Computed values

According to BEEF-vdW, tetragonal CuRbGe2 (P42/mmc) has a ΔHf of 0.35 eV per atom. At the HSE06 level, Ba2AuP (R3m) shows a ΔHf of -0.95 eV per atom. According to OFR2, tetragonal TiZr2C2 (P4/mbm) has a ΔHf of -0.56 eV per atom. At the PBEsol level, orthorhombic W2TiHfSi2 (Amm2) shows a ΔHf of -0.22 eV per atom. According to PBEsol, tetragonal LuPO4 (lutetium phosphate) (P4/nbm) has a ΔHf of -2.96 eV per atom. In experiments on LuPO4 (I41/amd), the formation enthalpy is -1956 kJ/mol (powder, 298.15 K, oxide-melt solution calorimetry). At the RPA@r²SCAN level, orthorhombic CoMn5 (Amm2) shows a ΔHf of 0.03 eV per atom. According to r²SCAN, hexagonal InZnLa (P63mc) has a ΔHf of -0.61 eV per atom. At the SG4 level, tetragonal Li2AgAsTe4 (I-42m) shows a ΔHf of -0.21 eV per atom. According to PBEsol, monoclinic Hg2PdCs2Cl8 (C2/m) has a ΔHf of -1.10 eV per atom. According to PET-OMAD-S (machine-learned potential), monoclinic Pb3Se4 (C2/m) has a ΔHf of -0.29 eV per atom. According to HSE06, trigonal Zn5Hg3S7Se (P3m1) has a ΔHf of -0.63 eV per atom. According to r²SCAN, orthorhombic Co3SrB (Imma) has a ΔHf of 0.06 eV per atom.